Calculated properties

| Formula | Symmetry | System | Functional | Estimated Stokes shift for trivalent cerium [eV] | Estimated PL linewidth of each Ce(III) doublet component at T = 300 K [meV] |
|---|---|---|---|---|---|
| ordered NaBa$_{1.5}$Sr$_{1.5}$CaB$_3$N$_6$ | R-3m | - | an estimate of Ce³⁺'s light (PBEsol ΔSCF and a learned potential's force constants) | 0.30 | 232 |
| LaSi$_2$N$_3$Cl$_2$ | R32 | - | an estimate of Ce³⁺'s light (r²SCAN+U ΔSCF and a learned potential's force constants) | 0.17 | 174 |
| La$_3$Lu$_2$Al$_3$O$_{12}$ | Ia-3d | - | an estimate of Ce³⁺'s light (PBEsol ΔSCF and a learned potential's force constants) | 0.33 | 249 |
| SrGdO$_2$F | Pnma | - | an estimate of Ce³⁺'s light (r²SCAN+U ΔSCF and a learned potential's force constants) | 0.59 | 323 |
| CaLaAl3O7 | P21 | - | an estimate of Ce³⁺'s light (PBEsol ΔSCF and a learned potential's force constants) | 0.27 | 218 |
| CaAl$_2$SiO$_6$ | C2 | - | an estimate of Ce³⁺'s light (r²SCAN+U ΔSCF and a learned potential's force constants) | 0.33 | 242 |
| lanthanum yttrium oxide | R-3 | site: La1 | an estimate of Ce³⁺'s light (PBEsol ΔSCF and a learned potential's force constants) | 0.44 | 286 |
| Lu$_3$YO$_6$ | Ia-3 | - | an estimate of Ce³⁺'s light (r²SCAN+U ΔSCF and a learned potential's force constants) | 0.41 | 277 |
| CaLuYO$_4$ | Pnma | - | an estimate of Ce³⁺'s light (PBEsol ΔSCF and a learned potential's force constants) | 0.31 | 236 |
| Ba$_2$HfO$_4$ | I4/mmm | - | an estimate of Ce³⁺'s light (r²SCAN+U ΔSCF and a learned potential's force constants) | 0.39 | 253 |
| Ca$_{14}$Ac$_7$P$_6$NI$_{28}$ | P3 | - | an estimate of Ce³⁺'s light (r²SCAN+U ΔSCF and a learned potential's force constants) | 0.40 | 264 |
| Cs$_2$RbLuH$_6$ | Fm-3m | - | an estimate of Ce³⁺'s light (PBEsol ΔSCF and a learned potential's force constants) | 0.24 | 318 |
| Sr$_2$LaAlO$_5$ | Ima2 | - | an estimate of Ce³⁺'s light (r²SCAN+U ΔSCF and a learned potential's force constants) | 0.32 | 233 |
| strontium lutetium oxide | Pnma | site: Sr | an estimate of Ce³⁺'s light (r²SCAN+U ΔSCF and a learned potential's force constants) | 0.26 | 203 |
| ordered Li$_4$Ba$_{1.5}$Ca$_{1.5}$Si$_2$N$_6$ | P2 | - | an estimate of Ce³⁺'s light (PBEsol ΔSCF and a learned potential's force constants) | 0.28 | 222 |
| Ba$_4$Lu$_2$ScHO$_7$I$_2$ | I4mm | - | an estimate of Ce³⁺'s light (PBEsol ΔSCF and a learned potential's force constants) | 0.27 | 261 |
| Li$_2$SrAl$_2$O$_2$N$_2$ | P4$_2$/m | - | an estimate of Ce³⁺'s light (PBEsol ΔSCF and a learned potential's force constants) | 0.11 | 141 |
| γ-dicalcium silicate | - | - | an estimate of Ce³⁺'s light (PBEsol ΔSCF and a learned potential's force constants) | 0.36 | 250 |
| Ba$_2$(BO$_3$)I | P-3m1 | - | an estimate of Ce³⁺'s light (r²SCAN+U ΔSCF and a learned potential's force constants) | 0.49 | 270 |
| calcium silicon nitride | P2$_1$2$_1$2$_1$ | - | an estimate of Ce³⁺'s light (r²SCAN+U ΔSCF and a learned potential's force constants) | 0.26 | 209 |
| CaLaAlGeN$_4$ | I-4 | - | an estimate of Ce³⁺'s light (PBEsol ΔSCF and a learned potential's force constants) | 0.18 | 170 |
| Li5Y5Al4Si2P4N20 | I-4 | - | an estimate of Ce³⁺'s light (PBEsol ΔSCF and a learned potential's force constants) | 0.18 | 179 |
| Ca2YB2N4Cl | P-3m1 | - | an estimate of Ce³⁺'s light (PBEsol ΔSCF and a learned potential's force constants) | 0.24 | 218 |
| C2AS | P2$_1$ | - | an estimate of Ce³⁺'s light (PBEsol ΔSCF and a learned potential's force constants) | 0.28 | 221 |